Calculated properties

Y2Cu3AlGa (Cm) by LDA → volume 16.9 Å³/atom
FeCo4Pt (P6/mmm) by GGA-PBEsol → volume 11.5 Å³/atom
Nb2Ru3Al (P4/mmm) by PET-OMat-S (machine-learned potential) → volume 15.3 Å³/atom
Mg5ZnO6 (P-4m2) by rigid-ion Morse (force field) → volume 14.9 Å³/atom
HgZn2S3 (Cmc21) by r²SCAN → volume 21.5 Å³/atom
Ta3Al (Cmcm) by EAM (force field) (remark: doubtful: it relaxed to a cell whose proportions differ from the given one's by over 8%) → volume 18.3 Å³/atom
Fe2Pt2PdNi (Cm) by GGA-PBEsol → volume 13.2 Å³/atom
Cr2Se2ClI (Pmm2) by r²SCAN+rVV10 → volume 24.3 Å³/atom
PtAg (R-3m) by EAM (force field) → volume 15.7 Å³/atom
CoNiB2 (Pmc21) by r²SCAN+rVV10 → volume 7.7 Å³/atom
SrPb2Te3 (P-3m1) by HSE06 → volume 35.8 Å³/atom
GaGe3C3N (Pm) by r²SCAN → volume 11.8 Å³/atom
Sc2ZnAl3 (R-3m) by PET-OMAD-S (machine-learned potential) → volume 17.3 Å³/atom
RuRh2NiAl4 (P4mm) by r²SCAN+rVV10 → volume 12.8 Å³/atom
Rh2AgAuP4O16 (C2/m) by MACE-MPA-0 (machine-learned potential) → volume 13.2 Å³/atom
ordered FrNa0.25Li0.75Te (I-42m) by GGA-PBEsol → volume 36.3 Å³/atom
La2AuAl6Ge4 (R-3m) by GGA-PBEsol → volume 21.1 Å³/atom
Nb2Si (I4/mcm) by PET-MAD-S 1.6 (machine-learned potential) → volume 16.4 Å³/atom
WRuCu2 (P4/mmm) by GGA-PBEsol → volume 13.0 Å³/atom
W3RuIr2 (P4/mmm) by SevenNet-l3i5 (machine-learned potential) → volume 15.1 Å³/atom
V6TeSe (Pm-3) by GGA-PBEsol → volume 13.5 Å³/atom
ZrSSe (Cm) by HSE06+D3 → volume 24.7 Å³/atom
alpha-cristobalite GeO2 by HSE06 → volume 15.6 Å³/atom; vs expt.: GeO2 (P42/mnm): volume = 9.20 Å³/atom (diffraction)
Sr8SnPbO12 (R-3) by GGA-PBEsol → volume 15.6 Å³/atom